DFT results

1. ZrTiW4 (F-43m): r2SCAN average volume per atom 17.9 A^3/atom
2. (112)-oriented TaIrSi surface (Pnma): r2SCAN+rVV10 electron work function 4.79 eV
3. bismuth diselenide (BiSe2) (C2/m): r2SCAN magnitude of the exchange splitting of the conduction band edge 0.00 eV, energy separation to the next conduction band at the CBM 0.56 eV, minimum splitting between the top two valence bands near the VBM 0.14 eV, mh* along the lightest direction 0.19 mₑ, largest principal effective mass of holes 2.36 mₑ, energy separation between the VBM and the opposite-spin valence band edge 0.00 eV
4. Mn2Fe7 (P-3m1): r2SCAN bulk elastic modulus 140 GPa
5. Y2NiGe (P2_1/m): r2SCAN formation energy from the elements -0.72 eV per atom
6. SnGeNb2(PO4)6 (R3): r2SCANh theoretical direct band gap 4.71 eV, theoretical SOC-corrected band gap 4.67 eV, density ρ 3.45 g/cc, energy above the convex hull of competing phases -5 meV/atom
7. VCoAl (Cmcm): PBEsol average volume per atom 11.9 A^3/atom
8. KNa2BN2 (I4/mmm): r2SCAN particle elongation (Gibbs–Wulff construction) 1.62, flatness of the Wulff construction 1, relative area of the most exposed facet family in the Wulff construction 83 %, Wulff-shape surface energy Σγ_hkl A_hkl/ΣA_hkl 0.58 J m-2, E_f of a 5 nm nanoparticle -0.594 eV per atom, ECS sphericity 0.862
9. MgHgSe2 (I-42d), neutral vacant Mg site (Va_Mg), at the Mg-rich extreme: r2SCAN+rVV10 energy of formation 4.50 eV
10. NiMnSiO4 (Pnma): HSE06 total magnetic moment per atom 0.00 μB/atom
11. Al7VSi8O28 (P1): r2SCAN bulk elastic modulus 142 GPa
12. NaTbSi2O6 (P-1): r2SCAN (remark: 4f levels left out) theoretical VBM–CBM gap 4.94 eV
13. Ca47TiSn16O16 (I4/mmm): r2SCAN shear modulus μ 51 GPa, tensile modulus 119 GPa
14. eta-carbide-type Zr4Pd2O: r2SCAN average volume per atom 17.4 A^3/atom; vs experiment: volume = 17.24 Å³/atom (diffraction)
15. PbZrO3 (Pbam): a search for surface states (r2SCAN) (remark: may differ on a face or cut of like energy) theoretical in-gap extent of unoccupied surface states below the bulk CBM 0.28 eV, theoretical band gap narrowing due to occupied surface states 0.00 eV, theoretical portion of the bandgap spanned by surface states 0.28 eV
16. monoclinic barium bismuthate (C2/m): r2SCAN particle elongation (Gibbs–Wulff construction) 1.08, flatness of the Wulff construction 1.063, relative area of the most exposed facet family in the Wulff construction 19 %, Wulff-shape surface energy Σγ_hkl A_hkl/ΣA_hkl 0.65 J m-2, E_f of a 5 nm nanoparticle -1.910 eV per atom, ECS sphericity 0.95